First-principles data

sodium in Im-3m; LDA; Poisson's ratio νH in the Hill approximation 0.339 [experiment: Poisson's ratio = 0.315 (bcc, 90 K)]
rock-salt lithium chloride; LDA; Poisson's ratio νH in the Hill approximation 0.227; polycrystalline P-wave velocity 5.822 km s⁻¹; vt (polycrystal) 3.459 km s⁻¹; Debye temperature (elastic) 458.4 K [experiment: Poisson's ratio = 0.245 (298 K), longitudinal speed of sound = 5.256 km/s (rock salt, 295 K, Hill average of measured single-crystal constants, ultrasonic pulse), transverse speed of sound = 3.108 km/s (rock salt, 300 K, Hill average of measured single-crystal constants, ultrasonic pulse), Debye temperature = 422 K (calorimetric, limit T to 0 K)]
Nb3Ir in Pm-3n; GGA-PBEsol; Poisson's ratio νH in the Hill approximation 0.304; polycrystalline P-wave velocity 5.723 km s⁻¹; vt (polycrystal) 3.039 km s⁻¹; Debye temperature (elastic) 395.7 K [experiment: Debye temperature = 409 K (A15)]
FePtNi2 in Pmmm; GGA-PBEsol; Poisson's ratio νH in the Hill approximation 0.330; polycrystalline P-wave velocity 5.223 km s⁻¹; vt (polycrystal) 2.631 km s⁻¹; Debye temperature (elastic) 384.4 K
diamond-cubic Ge in Fd-3m; GFN1-xTB (tight binding); Poisson's ratio νH in the Hill approximation 0.292; polycrystalline P-wave velocity 4.805 km s⁻¹; vt (polycrystal) 2.605 km s⁻¹; Debye temperature (elastic) 298.4 K [experiment: Poisson's ratio = 0.27 (diamond, 300 K), longitudinal speed of sound = 5.32 km/s, transverse speed of sound = 3.207 km/s (cubic, 0 K), Debye temperature = 362 K (value at 0 K)]
rock-salt HfN in Fm-3m; GGA-PBE; Poisson's ratio νH in the Hill approximation 0.259; polycrystalline P-wave velocity 5.916 km s⁻¹; vt (polycrystal) 3.375 km s⁻¹; Debye temperature (elastic) 491.7 K [experiment: Poisson's ratio = 0.28 (sound velocity), Debye temperature = 291 K (NaCl type, 298 K, diffraction, X-ray Debye-Waller factors)]
B2 ScRu; GGA-PBEsol; Poisson's ratio νH in the Hill approximation 0.336; polycrystalline P-wave velocity 5.526 km s⁻¹; vt (polycrystal) 2.748 km s⁻¹; Debye temperature (elastic) 365.3 K
Al3InSb3As in R3m; GGA-PBEsol (remark: doubtful); Poisson's ratio νH in the Hill approximation 0.281
Y3InP4 in Pm-3m; SevenNet-0 (machine-learned potential); Poisson's ratio νH in the Hill approximation 0.295; polycrystalline P-wave velocity 5.616 km s⁻¹; vt (polycrystal) 3.027 km s⁻¹; Debye temperature (elastic) 354.4 K
KPb2 in Fd-3m; PET-OMat-S (machine-learned potential); Poisson's ratio νH in the Hill approximation 0.483
bcc barium metal; revPBE; Poisson's ratio νH in the Hill approximation 0.191 [experiment: Poisson's ratio = 0.28 (bcc)]
half-Heusler ScPtSb in F-43m; r²SCAN; Poisson's ratio νH in the Hill approximation 0.290; polycrystalline P-wave velocity 4.669 km s⁻¹; vt (polycrystal) 2.537 km s⁻¹; Debye temperature (elastic) 303.7 K
Au in Fm-3m; r²SCAN; Poisson's ratio νH in the Hill approximation 0.440; polycrystalline P-wave velocity 3.095 km s⁻¹; vt (polycrystal) 1.013 km s⁻¹; Debye temperature (elastic) 132.0 K [experiment: Poisson's ratio = 0.423 (polycrystal, static optical interferometry), longitudinal speed of sound = 3.24 km/s (approximate), transverse speed of sound = 1200 m/s (293 K, hard drawn), Debye temperature = 170 K (approximate)]
manganese metal in Fm-3m; LDA; Poisson's ratio νH in the Hill approximation 0.315; polycrystalline P-wave velocity 7.740 km s⁻¹; vt (polycrystal) 4.022 km s⁻¹; Debye temperature (elastic) 620.3 K [experiment: Mn (A12, I-43m): transverse speed of sound = 3280 m/s, or 3.28 km/s; Mn (phase not stated): Debye temperature = 410 K (calorimetric, low temperature); Mn (α, I-43m): longitudinal speed of sound = 5560 m/s (293 K); Mn (α, complex cubic, I-43m): Poisson's ratio = 0.24]
Na2TaNbO6 in Fm-3m; MACE-MPA-0 (machine-learned potential); Poisson's ratio νH in the Hill approximation 0.270; polycrystalline P-wave velocity 7.629 km s⁻¹; vt (polycrystal) 4.286 km s⁻¹; Debye temperature (elastic) 607.7 K
cadmium metal in Fm-3m; GGA-PBE; Poisson's ratio νH in the Hill approximation 0.441; polycrystalline P-wave velocity 2.612 km s⁻¹; vt (polycrystal) 0.851 km s⁻¹; Debye temperature (elastic) 102.1 K [experiment: Cd (P63/mmc): longitudinal speed of sound = 2800 m/s (typical value), transverse speed of sound = 1.5 km/s (polycrystal, 293 K); Cd (hexagonal, P63/mmc): Poisson's ratio = 0.29 (polycrystal, derived from measured elastic moduli); Cd (phase not stated): Debye temperature = 209 K (single crystal, crystalline state)]